Calculated properties

GGA-PBEsol predicts that MnGa2PbO6 in P-6m2 has a formation energy of -1.27 eV/atom. r²SCAN gives titanium ruthenium oxide (TiRu$_3$O$_8$) in #12 (-2% uniaxial strain along [001]) a volume of 10.4 Å³/atom. PET-MAD-S 1.6 (machine-learned potential) gives magnesium mercury zinc telluride (MgHgZn$_3$Te$_5$) in #160 a lowest optical phonon at the zone centre (negative if imaginary) of 21.90 cm⁻¹. r²SCAN predicts that In3GaS4 in I-42m has a density of 4.586 g/cm³, a mean distance to the nearest neighbour of 2.547 Å, a lattice constant a of 7.859 Å, a lattice constant c of 6.359 Å and a mean distance from the S site to its 2 nearest neighbours of 2.397 Å. PBE0@PBE gives ordered Sb$_2$Se$_{1.5}$S$_{1.5}$ in #31 (-2.4% biaxial strain in the (010) plane) (remark: doubtful: the k-points may have missed a band edge, or a crossing of bands) a calculated band gap of 1.88 eV. As measured, Sb2Se1.5S1.5 (alloy, Pnma) has a band gap of 1.33 eV (nanostructure, optical absorption). GFN1-xTB (tight binding) gives ordered Sn$_{0.5}$Ge$_{0.5}$ in #160 (-0.8% biaxial strain in the (0001) plane) an energy relative to the unstrained cell of 1.017 meV/atom and a mean in-plane stress, positive in tension of -0.760 GPa. optB88-vdW predicts that lithium magnesium tin germanide (Li$_2$MgSnGe$_2$) in #160 (-0.8% biaxial strain in the (0001) plane) has a density of states within about 0.2 eV of the Fermi level of 0.148 states/eV per atom. GGA-PBEsol predicts that intermetallic CoPt$_2$NiAl$_4$ in #107 (+1% biaxial strain in the (001) plane) has a lattice constant a of 4.072 Å, a lattice constant c of 12.65 Å, a density of 9.746 g/cm³, a mean distance to the nearest neighbour of 2.514 Å, a shortest distance from Al to its first shell of neighbours of 2.486 Å and a longest distance from Al to its first shell of neighbours of 3.191 Å.